* stannite-type SnCdCu2Se4, at p = 4 GPa: PET-OMat-S (machine-learned potential) volume per atom 23.7 Å3/atom; vs experiment: SnCdCu2Se4 (I-42m) at ambient pressure: volume = 24.26 Å³/atom (diffraction)